Crystal & Space group & System & Functional & Remark & Result & experiment \\
\hline
beta-NbPt$_{3}$ & - & pressurized to 15 GPa & DFT (LDA) & - & DOS within ~0.4 eV of E$_{F}$ 0.505 states/eV per atom & - \\
Hf$_{3}$NbO$_{8}$ & Cmmm & ε = +2% along [001], all other strain components zero & DFT-PBEsol & doubtful: a missing or small moment may come from starting with too little spin, or none & DOS within ~0.4 eV of E$_{F}$ 0.400 states/eV per atom & - \\
Fe$_{5}$Ni$_{4}$Si$_{3}$ & Imm2 & Imm2 site ordering, fraction of unlike pairs = 50% & hybrid DFT (HSE06) & - & DOS within ~0.4 eV of E$_{F}$ 0.279 states/eV per atom; spin polarization ratio near the Fermi energy -6.56 %; maximum site-projected spin moment 3.034 μB & - \\
Ba3Sr2CaPd3Ag3 & C2 & +1% biaxial strain in the (100) plane & TM & - & DOS within ~0.4 eV of E$_{F}$ 0.532 states/eV per atom & - \\
FeAg$_{3}$F$_{7}$ & Cmmm & +1.8% shear, axes [100] and [001] & DFT-PBEsol & - & DOS within ~0.4 eV of E$_{F}$ 0.537 states/eV per atom; spin polarization ratio near the Fermi energy 35.68 %; maximum site-projected spin moment 3.981 μB; total energy per atom referenced to zero strain 0.081 meV/atom; τ 0.137 GPa & - \\
CrN & I4/mmm & - & PBEsol+SOC & - & DOS within ~0.4 eV of E$_{F}$ 0.798 states/eV per atom; maximum site-projected spin moment 2.131 μB; largest orbital moment magnitude on any atom 0.031 μB & CrN (orthorhombic antiferromagnetic, Pnma): ordered moment 2.36 μB (for Cr, neutron diffraction) \\
HfPtGe & Pnma & lattice parameters set to WPtGe values & DFT-PBEsol & - & DOS within ~0.4 eV of E$_{F}$ 0.334 states/eV per atom; isotropic shear modulus μ (Hill approximation) 100.3 GPa; polycrystalline Young's modulus (Hill) 269.3 GPa; Poisson's ratio from the Hill-averaged bulk and shear moduli 0.343; longitudinal acoustic velocity (polycrystalline average) 5.050 km/s; S-wave velocity of the polycrystalline material 2.470 km/s & - \\
Au$_{6}$Sn$_{2}$Bi$_{3}$Sb & Amm2 & +0.8% [001] uniaxial strain & DFT-PBEsol & - & DOS within ~0.4 eV of E$_{F}$ 0.436 states/eV per atom; total energy per atom referenced to zero strain 0.729 meV/atom; uniaxial stress (+ tensile, − compressive) 1.156 GPa & - \\
InSb4Te7 & P-3m1 & - & MS2 & - & DOS within ~0.4 eV of E$_{F}$ 0.250 states/eV per atom & - \\
BaSrZn6In & P-3m1 & P-3m1 order with 0% unlike pairs & BLYP & - & DOS within ~0.4 eV of E$_{F}$ 0.479 states/eV per atom & - \\
Mn$_{7}$S$_{2}$Te$_{5}$ & R3m & - & DFT-PBEsol & - & DOS within ~0.4 eV of E$_{F}$ 0.689 states/eV per atom; spin polarization ratio near the Fermi energy -40.98 %; maximum site-projected spin moment 4.276 μB & - \\
Rh2AgGe & P4/mmm & P4/mmm order with 67% unlike pairs & SCAN & - & DOS within ~0.4 eV of E$_{F}$ 0.680 states/eV per atom & - \\
Pt$_{6}$AlIn & P4/mmm & P4/mmm site ordering, fraction of unlike pairs = 33% & DFT (r2SCAN) & - & DOS within ~0.4 eV of E$_{F}$ 0.606 states/eV per atom; energy per atom referenced to the Fm$\bar{3}$m atomic arrangement -23.59 meV/atom & - \\
Mo2WVSe5Te3 & Pm & at 6 GPa & mBEEF & doubtful: the average over energy may be far from the value at the Fermi level itself, and can even change the other way & DOS within ~0.4 eV of E$_{F}$ 0.340 states/eV per atom & - \\
C$_{26}$H$_{12}$Br$_{4}$GaS$_{14}$ & P2$_{1}$/m & - & rVV10 & - & DOS within ~0.4 eV of E$_{F}$ 0.056 states/eV per atom & - \\
HfSnS$_{2}$Te$_{2}$ & Imma & - & rev-vdW-DF2 & - & DOS within ~0.4 eV of E$_{F}$ 0.363 states/eV per atom; isotropic shear modulus μ (Hill approximation) 17.38 GPa; polycrystalline Young's modulus (Hill) 44.39 GPa; Poisson's ratio from the Hill-averaged bulk and shear moduli 0.277; longitudinal acoustic velocity (polycrystalline average) 3.047 km/s; S-wave velocity of the polycrystalline material 1.692 km/s & - \\
MgCu$_{2}$Zn$_{3}$O$_{6}$ & P31m & - & DFT (LDA) & - & DOS within ~0.4 eV of E$_{F}$ 0.583 states/eV per atom; spin polarization ratio near the Fermi energy -35.37 %; maximum site-projected spin moment 0.547 μB & - \\
Fe3Si4 & C2/m & spins alternating (010) planes & DFT-PBEsol & - & DOS within ~0.4 eV of E$_{F}$ 0.878 states/eV per atom; maximum site-projected spin moment 0.303 μB; E − E$_{FM}$ (reference started ferromagnetic) 1.31 meV per Fe atom & - \\
USb$_{2}$ & P4/nmm & +1% [110] uniaxial strain & hybrid DFT (HSE06) & - & DOS within ~0.4 eV of E$_{F}$ 0.325 states/eV per atom; maximum site-projected spin moment 2.028 μB & unstrained USb2 (P4/nmm): ordered moment 1.88 μB (for U) \\
V$_{3}$Nb$_{3}$Ge$_{2}$Si & P$\bar{6}$2m & spin polarisation off & OFR2 & - & DOS within ~0.4 eV of E$_{F}$ 1.023 states/eV per atom & - \\
TaMnNiRh & I$\bar{4}$m2 & +0.75% [001] uniaxial strain & hybrid DFT (HSE06) & doubtful: it relaxed to a cell whose proportions differ from the given one's by over 8% & DOS within ~0.4 eV of E$_{F}$ 0.330 states/eV per atom; maximum site-projected spin moment 4.255 μB; total energy per atom referenced to zero strain 0.477 meV/atom; uniaxial stress (+ tensile, − compressive) 1.522 GPa & - \\
InAl3As4 & Cmmm & - & DFT-PBEsol & - & DOS within ~0.4 eV of E$_{F}$ 0.431 states/eV per atom; energy per atom referenced to the I4/mmm atomic arrangement -13.97 meV/atom & - \\
Hf9Cd3CN2 & P-3m1 & on the lattice of Ti9Cd3CN2 & hybrid DFT (HSE06) & - & DOS within ~0.4 eV of E$_{F}$ 0.339 states/eV per atom & - \\
ZrSnPt$_{3}$Se$_{10}$ & P3m1 & +1.6% biaxial (0001) strain at constant perpendicular cell length & r2SCAN+rVV10+SOC & - & DOS within ~0.4 eV of E$_{F}$ 0.159 states/eV per atom & - \\